When Ba2GaO3Cl in P4/nmm is calculated with DFT-PBEsol, the C13 is 40.94 GPa, the C33 is 80.99 GPa, the C44 is 33.42 GPa, the polycrystalline Poisson's ratio ν (Hill average) is 0.273, the vL (polycrystal) is 4.499 km s⁻¹ and the vt (polycrystal) is 2.512 km s⁻¹.
We ran GFN1-xTB (tight binding) on BeCu2BrCl3 in Cm (-0.8% biaxial strain in the (010) plane) and found that its strain energy Es is 0.446 meV/atom and its average in-plane normal stress (+ tensile, − compressive) is -0.401 GPa.
Measurements on S (Fddd) find a band gap of 2.5 eV. When S in P3221 is calculated with HSE06+D3 (remark: doubtful: the cells may differ in a second way, such as a distortion that only some of them made, so their differences needn't come from the stated change), the computed Eg is 3.5 eV.
When V2MoRu in Fm-3m is calculated with PET-OMat-S (machine-learned potential) (remark: without LO-TO splitting), the highest optical phonon frequency at Γ is 243 cm^-1.
When B20 PtAl in P2_13 (+1.6% biaxial strain in the (111) plane) is calculated with CHGNet 0.3.0 (machine-learned potential), the strain energy Es is 2.743 meV/atom and the average in-plane normal stress (+ tensile, − compressive) is 1.920 GPa.
Measurements on ZnMoO4 (wolframite, P2/c) find a band gap of 3.22 eV. When zinc molybdate in I4_1/a is calculated with r2SCAN50, the computed lowest direct band-gap energy E_dir is 6.555 eV.
When Rb2Ag2TiSe4 in C222 is calculated with DFT-r2SCAN, the mh* (harmonic average over directions) is 0.728 mₑ.
We ran r2SCAN+D3(BJ)-ATM on K2YO6I in Fm-3m and found that its ΔHf is -2.0 eV per atom.
We ran DFT-PBEsol on VAl in Cmmm and found that its volume per atom is 14 Å3/atom.
When KGaSnS4 in I-4 (+1.5% biaxial strain in the (001) plane, other dimensions held) is calculated with rev-vdW-DF2, the strain energy Es is 2.055 meV/atom and the average in-plane normal stress (+ tensile, − compressive) is 0.760 GPa.
We ran DFT-PBEsol on KHgInBr6 in P312 and found that its B0 is 13 GPa.
We ran DFT-r2SCAN on Mg2NbN3 in C2/m and found that its relative permittivity εr (electronic contribution, averaged over directions) is 8.347 and its directionally averaged long-wavelength refractive index is 2.889.
We ran DFT-PBEsol on Ta2Si in I4/mcm (+1.2% biaxial strain in the (110) plane) and found that its average DOS within approximately ±0.2 eV of the Fermi level is 0.560 states/eV per atom, its strain energy Es is 5.921 meV/atom and its average in-plane normal stress (+ tensile, − compressive) is 4.795 GPa.
We ran DFT-HSE06 on BaPdSnSi2 in I4mm and found that its C33 is 116.8 GPa, its C44 is 46.07 GPa, its polycrystalline Poisson's ratio ν (Hill average) is 0.269, its vL (polycrystal) is 4.552 km s⁻¹, its vt (polycrystal) is 2.558 km s⁻¹ and its elastic Debye temperature θD is 301.2 K.
We ran r2SCAN+D3(BJ) on IBr3 in P-1 (at 3 GPa) and found that its lowest zone-center optical phonon frequency (negative if imaginary) is 49.78 cm^-1.
We ran PET-MAD-S 1.6 (machine-learned potential) on Ba2Li3Ge in R-3m (on the lattice of Ba2Mg3Ge) (remark: without LO-TO splitting) and found that its highest optical phonon frequency at Γ is 298 cm^-1.
When BaSrZn2Ge2 in P-3m1 is calculated with vdW-DF3-opt2 (remark: doubtful: it includes the strain energy of another functional's geometry), the ΔHf is -0.6 eV per atom.
In experiments on SiO2 (P42/mnm), the optical gap is 8.75 eV (single crystal, 290 K, optical absorption threshold). When stishovite (SiO2) in P42/mnm is calculated with SCAN, the computed Eg is 6.5 eV.
When Ta5Re in P4/mmm is calculated with DFT-r2SCAN, the average DOS within approximately ±0.2 eV of the Fermi level is 0.788 states/eV per atom.
When Y2Co2Te in P-6m2 is calculated with DFT-PBEsol, the volume per atom is 21 Å3/atom.
When TiMo3S2Se6 in P3m1 (-3% biaxial strain in the (0001) plane) is calculated with GFN1-xTB (tight binding) (remark: doubtful: it relaxed to a cell whose proportions differ from the given one's by over 8%), the volume per atom is 18 Å3/atom.
When Ba2Ta2O7 in C2/m is calculated with DFT-r2SCAN, the conduction-band effective mass is 0.59 mₑ.
When PtS2Cl2 in C2/m (+1.6% uniaxial strain along [010]) is calculated with HSE06+D3, the longest S bond length in the first coordination shell is 2.061 Å and the mean strain normal to the load axis is -0.426 %.
We ran DFT-PBEsol on AuGaTe2 in I-42d (on the lattice of AgGaTe2) and found that its lowest zone-center optical phonon frequency (negative if imaginary) is 25.02 cm^-1.